Computed values

* rock-salt CaSe (Fm-3m), -1% biaxial strain in the (001) plane: PET-MAD-S 1.6 (machine-learned potential) mean atomic volume 25.8 A^3/atom
* zinc-blende aluminum phosphide (F-43m, no. 216), -4.5% biaxial strain in the (001) plane: SCAN mean atomic volume 19.4 A^3/atom
* Ba4S3O (Pm-3m): PET-OMAD-S (machine-learned potential) mean atomic volume 29.7 A^3/atom
* inverse perovskite lithium barium fluoride, at 6 GPa: rev-vdW-DF2 mean atomic volume 11.9 A^3/atom
* CsCl-type ruthenium monosilicide: DFT (PBE) mean atomic volume 12.7 A^3/atom
* AgCuAl₃ (P3m1, no. 156): r2SCAN meta-GGA mean atomic volume 16.1 A^3/atom
* Ag (Fm-3m), -3% biaxial strain in the (001) plane: PBE+D3(BJ) mean atomic volume 16.6 A^3/atom [measured: unstrained Ag (Fm-3m): volume = 16.87 Å³/atom (diffraction)]
* HgZnSSe (P3m1, no. 156): DFT (PBEsol) mean atomic volume 23.8 A^3/atom
* AgTiS₂ (P-3m1, no. 164): RPBE mean atomic volume 18.4 A^3/atom
* rhombohedral antimony (R-3m, no. 166), at 0.5 GPa: PET-MAD-S 1.6 (machine-learned potential) mean atomic volume 31.2 A^3/atom [measured: Sb (R-3m) at ambient pressure: volume = 29.96 Å³/atom (4 K, diffraction)]
* Cu3Au-type HfRh₃, -1.2% biaxial strain in the (001) plane: MACE-MPA-0 (machine-learned potential) mean atomic volume 15.3 A^3/atom [measured: unstrained HfRh3 (Pm-3m): volume = 14.96 Å³/atom (diffraction)]
* Sn₃Se₂Te (P-3m1, no. 164): PET-OMAD-S (machine-learned potential) mean atomic volume 27.8 A^3/atom
* AlB2-type zirconium diboride, -1% biaxial strain in the (10-10) plane: DFT (PBEsol) mean atomic volume 9.9 A^3/atom [measured: unstrained ZrB2 (P6/mmm): volume = 10.18 Å³/atom (diffraction)]
* C15 HfZn₂ (Fd-3m, no. 227), +1.6% biaxial strain in the (001) plane: DFT-LDA mean atomic volume 15.2 A^3/atom [measured: unstrained HfZn2 (Fd-3m): volume = 16.34 Å³/atom (diffraction)]
* zinc-blende aluminum arsenide (F-43m, no. 216), +1% biaxial strain in the (111) plane: GFN1-xTB (tight binding) mean atomic volume 22.0 A^3/atom [measured: unstrained AlAs (F-43m): volume = 22.67 Å³/atom (diffraction)]
* rock-salt TiN (Fm-3m), -0.5% biaxial strain in the (110) plane: DFT (PBEsol) mean atomic volume 9.2 A^3/atom [measured: unstrained TiN (Fm-3m): volume = 9.51 Å³/atom (diffraction)]
* Rh3Ni (P-6m2): DFT-LDA mean atomic volume 12.6 A^3/atom
* B₂NP (P-4m2, no. 115), -1% biaxial strain in the (001) plane: PET-MAD-S 1.6+D3(BJ) (machine-learned potential) mean atomic volume 8.4 A^3/atom
* magnesium cyanamide (C2/m, no. 12): DFT-LDA mean atomic volume 10.4 A^3/atom
* HfNiGe (F-43m, no. 216): rSCAN mean atomic volume 16.4 A^3/atom
* Na3LiCl4 (Pm-3m): DFT (PBE) mean atomic volume 21.9 A^3/atom
* AgPt (P-3m1, no. 164): DFT-LDA mean atomic volume 15.2 A^3/atom
* sodium cuprate(III) (C2/m, no. 12): optB88-vdW mean atomic volume 11.9 A^3/atom [measured: volume = 11.45 Å³/atom (diffraction)]
* lead metatantalate (P-31m, no. 162): DFT (PBEsol) mean atomic volume 14.4 A^3/atom